[PBE0] orthorhombic Cu2FeSiSe4 (space group Fmm2, orthorhombic), neutral Cu-on-Fe antisite defect (Cu_Fe), simulation box of 32 atoms (remark: doubtful: the moment doesn't fit the electron count, so bands are partly filled on this k-mesh): calculated widest gap near the Fermi level = 1.792 eV, calculated gap between filled and empty levels = 0.000 eV, net spin moment of the cell = 3.75 μB, largest spin moment on one atom = 3.453 μB
[r2SCAN+D3(BJ)] rhombohedral double perovskite Ba2BiTaO6: calculated widest gap near the Fermi level = 2.885 eV, calculated gap between filled and empty levels = 2.885 eV [lab value: Ba2BiTaO6 (R-3): band gap 3.2 eV (film, 40 nm, optical absorption)]
[HSE06] NaCuClI (space group P3m1), neutral Na interstitial, 36-atom cell: calculated widest gap near the Fermi level = 2.390 eV, calculated gap between filled and empty levels = 0.000 eV
[B1WC] Sr2OsO6 (space group P-3), neutral O interstitial, 27-atom cell: calculated widest gap near the Fermi level = 1.405 eV, calculated gap between filled and empty levels = 1.405 eV
[HSE06] Cd2ZnS3 (space group Cm), neutral S vacancy (site 3 of 6), 36-atom cell: calculated widest gap near the Fermi level = 2.265 eV, calculated gap between filled and empty levels = 2.265 eV
[HSE06] monoclinic Ag2HgSiS2Se2 (space group C2, monoclinic), As-on-Se substitution (As_Se), 1 in every 8 substituted: calculated widest gap near the Fermi level = 0.712 eV, calculated gap between filled and empty levels = 0.000 eV
[HSE06] Ge3Si (space group P3), neutral Si vacancy (site 3 of 3), 72-atom cell: calculated widest gap near the Fermi level = 0.262 eV
[HSE06] Ga3Al3B2P8 (space group R3m), Se substituting for P (site 1 of 8), 1 in 24 (remark: doubtful: the k-mesh, or the interpolation on it, may be too coarse): calculated widest gap near the Fermi level = 0.370 eV, calculated gap between filled and empty levels = 0.000 eV, net spin moment of the cell = 1 μB, largest spin moment on one atom = 0.153 μB
[GW (G0W0@r2SCAN)] triclinic GaAlAsSb (space group P1, triclinic), neutral As-on-Al antisite defect (As_Al) (site 1 of 3), simulation box of 36 atoms (remark: doubtful: the step to a band edge, which was taken from another method's bands, may not hold here): calculated widest gap near the Fermi level = 0.648 eV, calculated gap between filled and empty levels = 0.648 eV
[optB86b-vdW] tetragonal AcOBr (space group P4/nmm, tetragonal): calculated widest gap near the Fermi level = 4.100 eV, calculated gap between filled and empty levels = 4.100 eV
[DD-PBE0] InGa3Al2P6 (space group C2), neutral In-on-Al antisite, 36-atom cell: calculated widest gap near the Fermi level = 2.167 eV, calculated gap between filled and empty levels = 2.167 eV
[WC] triclinic PbHfO3 (space group P-1, triclinic): calculated widest gap near the Fermi level = 2.202 eV, calculated gap between filled and empty levels = 2.202 eV [lab value: PbHfO3 (perovskite, Pbam): band gap 3.4 eV (optical measurement)]